Mo2VCsO8 in P-3m1, No. 164 / r²SCAN+U / largest spin moment within a sphere: 1.47 μB
cobalt blue (Al2CoO4) / r²SCAN+U / largest spin moment within a sphere: 2.50 μB; vs experiment: ordered moment = 1.9 μB (spinel, for Co, 3 K, neutron powder diffraction)